Pb6SSe4Te (space group P3m1) was studied in DFT-r2SCAN, where its volume equals 29.8 Å³/atom.

Within DFT-PBEsol, Ag3Cu4Rh (space group P2/m, #10) (+1.6% biaxial strain parallel to (001)) is found to have a volume of 14.0 Å³/atom.

CdCuGaS3 (space group Cm, #8) (P1 chemical order, 57% hetero-pairs) was studied in DFT-PBEsol, where its volume equals 20.2 Å³/atom.

As measured, unstrained Ta (Im-3m) has a volume of 18.06 Å³/atom (diffraction). alpha-tantalum (+1% biaxial strain parallel to (111)) was studied in DFT (LDA), where its volume equals 17.3 Å³/atom.

Pd6RuZn (space group P4/mmm, #123) was studied in DFT-r2SCAN (remark: doubtful: the run may have ended in a false, metastable or unconverged electronic or spin state), where its volume equals 14.6 Å³/atom.

Fe2MnNi2Pd (space group Pmmm, #47) was studied in SevenNet-l3i5 (machine-learned potential) (remark: not the ground state), where its volume equals 12.3 Å³/atom.

CaNb2O8Ti (space group I-4m2, #119) was studied in MACE-MPA-0 (machine-learned potential), where its volume equals 13.5 Å³/atom.

HfSe6VZr (space group P3m1, #156) was studied in DFT-PBEsol, where its volume equals 22.2 Å³/atom.

Within DFT (LDA), SnMg2S3 (space group P3m1) is found to have a volume of 24.6 Å³/atom.

ordered In0.5Al1.5NAs (space group R3m, #160) was studied in MACE-MPA-0 (machine-learned potential), where its volume equals 17.6 Å³/atom.

Within DFT-r2SCAN, BaCoP2V (space group I-4m2, #119) (at p = 1.5 GPa) is found to have a volume of 18.9 Å³/atom.

Within DFT-HSE06, LaRhH6 (space group R-3m) is found to have a volume of 9.2 Å³/atom.